First-principles data

## B2 MgLi (Pm3̄m, no. 221)
DFT-PBE results
elastic constant C44: 28.66 GPa
Poisson's ratio (Hill average): 0.233
longitudinal speed of sound in a polycrystal: 6.132 km/s
transverse speed of sound in a polycrystal: 3.619 km/s
elastic Debye temperature: 438.7 K

## magnesium monosulfide (P6₃mc, no. 186)
DFT-PBEsol results
electron effective mass: 0.25 electron masses

## Pt1 Se4 Zr1 (P2/m, no. 10), +3% axial strain along [100] at fixed cross-section
PBE+D3(BJ) results
computed band gap: 0.00 eV

## Zr3Ag (Pm-3m), -1.5% biaxial strain in the (001) plane
DFT-PBEsol results
lowest optical phonon at the zone centre (negative if imaginary): 106.6 cm⁻¹

## Sc2Ge2Te5 (P-3m1), at 8 GPa
GLLB-SC results
hole mass (harmonic mean over directions): 0.124 m_e

## O4 Ta1 V1 (P4̄2₁m, no. 113)
PET-OMat-S (machine-learned potential) results
elastic constant C44: 69.87 GPa
Poisson's ratio (Hill average): 0.317
longitudinal speed of sound in a polycrystal: 6.764 km/s
transverse speed of sound in a polycrystal: 3.498 km/s
elastic Debye temperature: 516.2 K

## In3GaO6 (R3)
DFT-PBEsol results
formation energy: -1.71 eV per atom

## Ta3VC4 (P21/m), -1% biaxial strain in the (001) plane
DFT-PBEsol results
longest distance from C to its first shell of neighbours: 2.233 Å
strain normal to the (001) plane: 0.705 %

## caesium aluminate (Fd3̄m, no. 227), (001) in-plane biaxial strain of -1%
PET-OMat-S (machine-learned potential) results
volume: 17.1 Å³ per atom
observed: unstrained CsAlO2 (Fd-3m): volume 16.60 Å³/atom (diffraction)

## ZrGeSi2O8 (P3m1)
DFT (r2SCAN) results
computed smallest direct gap: 4.784 eV

## 10H-carborundum (P3m1, no. 156), [0001] axis strained uniaxially by +2%
DFT-PBEsol results
mean transverse strain: -0.174 %

## Ge1 In2 O7 Si1 (Cm, no. 8), (010) in-plane biaxial strain of +1.2%
DFT-PBE results
electron effective mass: 0.28 electron masses